Simulation summary

| Crystal | Space group | System | Theory | Remark | Result | experiment |
|---|---|---|---|---|---|---|
| Y2Sc3InN6 | Cm | - | PET-OMAD-S (machine-learned potential) | - | average volume per atom 12 Å³ per atom | - |
| HfZrN₂(010) slab | C2/m, no. 12 | 7.9 Å slab | r²SCAN | - | calculated band gap E_g 0.0 eV | - |
| corundum-type In₂O₃(0001) slab | R-3c, no. 167 | 9.7 Å slab | PBE | - | valence band maximum below the vacuum level 6.5 eV | In2O3 (Ia-3): ionisation energy 8.15 eV |
| C15 HfV₂ | - | - | PBEsol | - | electronic density of states near the Fermi level (within about 0.4 eV) 1.969 states/eV per atom | - |
| corundum-type Ti₂O₃ | R-3c, no. 167 | - | PBEsol | - | electronic density of states near the Fermi level (within about 0.4 eV) 0.464 states/eV per atom | - |
| Ba₂ZrRuO₆ | P4/mmm, no. 123 | Cs_Ba, site fraction 1/8 | PBEsol | doubtful | M_tot per cell 3.412 Bohr magnetons | - |
| Ge2PBr | Pmn21 | - | LDA | - | lowest zone-center optical phonon frequency (negative if imaginary) 38.53 cm-1 | - |
| WMo6C7 | P-6m2 | - | PBE | - | electronic density of states near the Fermi level (within about 0.4 eV) 0.220 states/eV per atom | - |
| WMo₂ReSe₈ | Pmm2, no. 25 | Re_Mo⁰ (site 1 of 2), 24-atom supercell | rev-vdW-DF2 | - | electronic density of states near the Fermi level (within about 0.4 eV) 0.343 states/eV per atom | - |
| NbNO | I41md | (110) surface, 7.0 Å film | GLLB-SC | - | calculated minimum direct band gap 3.549 eV | NbNO (P21/c): band gap 2.1 eV (film) |
| In₃GaP₂Sb₂ | Fmm2, no. 42 | - | PBE | doubtful: it includes the strain energy of another functional's geometry | ΔH_f -0.2 eV per atom | - |
| HfTaS2Te2 | - | neutral Te vacancy in a sheet, 36-atom cell, from the pure elements | PBE | doubtful: it includes the strain energy of another functional's geometry | ΔE_f 1.8 eV | - |
| Ta2VC3 | Immm | (010) surface, 10.9 Å film | PBE | - | work function 4.0 eV | - |
| HfSnGeSi₃N₈ | Pm, no. 6 | - | PET-OMAD-S (machine-learned potential) | - | bulk modulus B_0 153 GPa | - |
| LaLuO₃ | P3m1, no. 156 | - | PBE | - | average volume per atom 15 Å³ per atom | - |
| Li2CaSiO4 | I-42m | (100) surface, 7.6 Å film | LDA | - | valence band maximum below the vacuum level 7.1 eV | - |